Calculated properties

tetragonal Ag2LiPt5 in I4/mmm, (001)-plane biaxial strain: -3%; r2SCAN; lattice constant a 3.794 angstrom; lattice constant c 16.49 angstrom; calculated density 16.76 g/cm^3; average nearest-neighbor distance ⟨d_NN⟩ 2.683 angstrom; shortest Ag–X distance (X in the first shell) 2.683 angstrom; maximum first-shell Ag–neighbour separation r_max 2.919 angstrom
SrB2PtO6 in R-3; r2SCAN; lattice constant a 4.872 angstrom; lattice constant c 16.91 angstrom; calculated density 5.738 g/cm^3; average nearest-neighbor distance ⟨d_NN⟩ 1.556 angstrom
orthorhombic Sc2CaO4 in Pnma, at 5 GPa; r2SCAN; lattice constant a 9.336 angstrom; unit cell dimension b 3.123 angstrom; lattice constant c 11.03 angstrom; calculated density 4.006 g/cm^3; average nearest-neighbor distance ⟨d_NN⟩ 2.127 angstrom; shortest O–X distance (X in the first shell) 2.048 angstrom [measured: Sc2CaO4 (Pnma): a = 9.453, b = 3.141, c = 11.123 Å (diffraction, on the paper's own axes); Sc2CaO4 (Pnma) at ambient pressure: density = 3.89 g/cm³]
monoclinic CoMn2S2O4 in Cm, uniaxial strain ∥ [010]: +0.8%; r2SCAN+rVV10; lattice constant a 15.33 angstrom; unit cell dimension b 2.910 angstrom; lattice constant c 5.229 angstrom; calculated density 4.228 g/cm^3; average nearest-neighbor distance ⟨d_NN⟩ 1.975 angstrom; shortest Co–X distance (X in the first shell) 1.888 angstrom
monoclinic Ge5Se7 in C2/m, uniaxial strain ∥ [100]: +2%; r2SCAN; lattice constant a 13.13 angstrom; unit cell dimension b 3.706 angstrom; lattice constant c 12.36 angstrom; calculated density 5.162 g/cm^3; average nearest-neighbor distance ⟨d_NN⟩ 2.558 angstrom; shortest Ge–X distance (X in the first shell) 2.522 angstrom
TaTe2 in R3m, at 6 GPa; r2SCAN+D3(BJ); lattice constant a 3.584 angstrom; lattice constant c 19.56 angstrom; calculated density 9.984 g/cm^3; average nearest-neighbor distance ⟨d_NN⟩ 2.752 angstrom; avg. NN distance at the Te site (3 neighbors) 2.753 angstrom [measured: TaTe2 (monoclinic, C2/m) at ambient pressure: density = 9.16 g/cm³]
CdSnBi2 in Fm-3m; r2SCAN; lattice constant a 7.715 angstrom; calculated density 9.390 g/cm^3; average nearest-neighbor distance ⟨d_NN⟩ 3.341 angstrom; shortest Bi–X distance (X in the first shell) 3.341 angstrom; maximum first-shell Bi–neighbour separation r_max 3.341 angstrom
3R-InCuO2; HSE06; lattice constant a 3.310 angstrom; lattice constant c 17.34 angstrom; calculated density 6.368 g/cm^3; average nearest-neighbor distance ⟨d_NN⟩ 1.924 angstrom; shortest O–X distance (X in the first shell) 1.838 angstrom; maximum first-shell O–neighbour separation r_max 1.838 angstrom [measured: a = 3.292, c = 17.388 Å (delafossite)]
Pt8SeS7 in P1, +0.8% uniaxial strain along [010]; HSE06; lattice constant a 6.424 angstrom; unit cell dimension b 6.535 angstrom; lattice constant c 6.623 angstrom; calculated density 11.13 g/cm^3; average nearest-neighbor distance ⟨d_NN⟩ 2.323 angstrom; shortest S–X distance (X in the first shell) 2.301 angstrom
Ru6Al5Ge in Cmmm; r2SCAN; lattice constant a 4.221 angstrom; unit cell dimension b 12.66 angstrom; lattice constant c 5.962 angstrom; calculated density 8.485 g/cm^3; average nearest-neighbor distance ⟨d_NN⟩ 2.563 angstrom
monoclinic C5H7N3O3 in P21/c, at 6 GPa; r2SCAN+D3(BJ); lattice constant a 3.487 angstrom; lattice constant c 10.47 angstrom; calculated density 1.963 g/cm^3; average nearest-neighbor distance ⟨d_NN⟩ 1.174 angstrom; shortest H–X distance (X in the first shell) 1.077 angstrom; maximum first-shell H–neighbour separation r_max 1.085 angstrom
trigonal WMo2V8Hf in P3m1, at 5 GPa; r2SCAN; lattice constant a 4.973 angstrom; lattice constant c 8.008 angstrom; calculated density 9.313 g/cm^3; average nearest-neighbor distance ⟨d_NN⟩ 2.586 angstrom; shortest V–X distance (X in the first shell) 2.434 angstrom; maximum first-shell V–neighbour separation r_max 2.929 angstrom
tetragonal AgZr2 in I4/mmm; r2SCAN; lattice constant a 3.261 angstrom; lattice constant c 12.02 angstrom; calculated density 7.546 g/cm^3; average nearest-neighbor distance ⟨d_NN⟩ 3.024 angstrom [measured: a = 3.253 Å (C11b)]
Si2CGe in Pmc21, -1% biaxial strain in the (100) plane; r2SCAN; lattice constant a 3.454 angstrom; unit cell dimension b 6.032 angstrom; lattice constant c 5.666 angstrom; calculated density 3.962 g/cm^3; average nearest-neighbor distance ⟨d_NN⟩ 2.026 angstrom; shortest C–X distance (X in the first shell) 1.903 angstrom
monoclinic TiRb2Br4I2 in C2/m; r2SCAN; lattice constant a 13.47 angstrom; unit cell dimension b 7.630 angstrom; lattice constant c 7.678 angstrom; calculated density 4.043 g/cm^3; average nearest-neighbor distance ⟨d_NN⟩ 2.835 angstrom; angle β between the conventional lattice vectors a and c 124.4 °
Si4CSn2Ge in P1, Cm order with 33% unlike pairs; r2SCAN; lattice constant a 3.713 angstrom; unit cell dimension b 6.947 angstrom; lattice constant c 6.737 angstrom; calculated density 4.375 g/cm^3; average nearest-neighbor distance ⟨d_NN⟩ 2.241 angstrom
cubic TiMgF6 in Fm-3m; r2SCAN; lattice constant a 7.677 angstrom; calculated density 2.733 g/cm^3; average nearest-neighbor distance ⟨d_NN⟩ 1.883 angstrom
rhombohedral AmSb in R-3m; PBEsol; lattice constant a 4.392 angstrom; calculated density 10.07 g/cm^3; average nearest-neighbor distance ⟨d_NN⟩ 3.110 angstrom
MgAl10O16 in R3m; HSE06; lattice constant a 5.655 angstrom; lattice constant c 27.10 angstrom; calculated density 3.651 g/cm^3; average nearest-neighbor distance ⟨d_NN⟩ 1.814 angstrom; shortest Al–X distance (X in the first shell) 1.747 angstrom; maximum first-shell Al–neighbour separation r_max 2.010 angstrom
LiY2Cu2 in P4/mbm, at 4 GPa; r2SCAN; lattice constant a 7.487 angstrom; lattice constant c 3.574 angstrom; calculated density 5.170 g/cm^3; average nearest-neighbor distance ⟨d_NN⟩ 2.752 angstrom; shortest Li–X distance (X in the first shell) 2.978 angstrom; maximum first-shell Li–neighbour separation r_max 3.574 angstrom
orthorhombic HfAu2BaSe4 in I222; HSE06; lattice constant a 6.470 angstrom; unit cell dimension b 8.508 angstrom; lattice constant c 8.573 angstrom; calculated density 7.218 g/cm^3; average nearest-neighbor distance ⟨d_NN⟩ 2.581 angstrom
orthorhombic Ni3CoMn4 in Fmm2; PBEsol; lattice constant a 4.950 angstrom; unit cell dimension b 7.933 angstrom; lattice constant c 8.702 angstrom; calculated density 8.841 g/cm^3; average nearest-neighbor distance ⟨d_NN⟩ 2.444 angstrom
tetragonal GaPt2Fe in I4/mmm; PBEsol; lattice constant a 3.900 angstrom; lattice constant c 7.326 angstrom; calculated density 15.37 g/cm^3; average nearest-neighbor distance ⟨d_NN⟩ 2.675 angstrom
orthorhombic AlCrCd2O5 in Ima2; PBE+U; lattice constant a 14.89 angstrom; unit cell dimension b 5.398 angstrom; lattice constant c 5.391 angstrom